Simulation summary

formula & symmetry & case & functional & result & expt. \\
\hline
palladium selenate & C2/c, #15 & - & HSE & theoretical min. direct gap 3.46 eV & - \\
double perovskite Ba$_{2}$CaTeO$_{6}$ & - & - & HSEsol & theoretical min. direct gap 5.55 eV; density ρ 6.21 g/cm^3; energy above the lowest-energy combination of other phases -97 meV per atom & density 6.04 g/cm³ (perovskite-type, X-ray density) \\
RbCuHfS3 & Cmcm & - & HSE & theoretical min. direct gap 1.65 eV & band gap 1.7 eV (powder, diffuse reflectance) \\
Br$_4$I$_2$PdRb$_2$ & I4/mmm, no. 139 & - & HSE & theoretical min. direct gap 0.75 eV & - \\
CdVO$_{3}$Cl & C2/m, #12 & - & HSE & theoretical min. direct gap 3.75 eV & - \\
As6O5Cl8 & P1 & - & r²SCAN & theoretical min. direct gap 4.11 eV & - \\
FrAgAt$_{2}$ & I4/mcm, #140 & - & HSE & theoretical min. direct gap 2.59 eV & - \\
lanthanum oxybromide & R$\bar{3}$m, #166 & - & HSE & theoretical min. direct gap 5.34 eV & LaOBr (P4/nmm): optical gap 5.35 eV (powder, diffuse reflectance edge) \\
BiAuTe2 & P3m1 & - & HSE & theoretical min. direct gap 0.42 eV & - \\
Li$_{3}$TaS$_{4}$ & P2$_{1}$/m, #11 & NSP calculation & r²SCAN & theoretical min. direct gap 0.13 eV & - \\
CdI2-type zirconium diselenide & - & - & HSE & theoretical min. direct gap 1.80 eV & smallest direct gap 1.61 eV \\
sodium arsenide & Fm$\bar{3}$m, #225 & - & HSEsol & theoretical min. direct gap 0.89 eV; density ρ 2.73 g/cm^3; energy above the lowest-energy combination of other phases 41 meV per atom & Na3As (P63/mmc): density 2.36 g/cm³ \\
Sr$_{2}$CaAs$_{2}$ & P2$_{1}$/m, #11 & - & r²SCAN & theoretical min. direct gap 1.88 eV & - \\
CdZn$_{4}$Te$_{5}$ & R3m, #160 & - & HSE & theoretical min. direct gap 1.85 eV & - \\
Sc2Pt2SnTe & I-42d & - & GGA-PBE & theoretical min. direct gap 0.40 eV & - \\
thorium silicate & I4$_{1}$/amd, #141 & - & HSE & theoretical min. direct gap 7.00 eV & - \\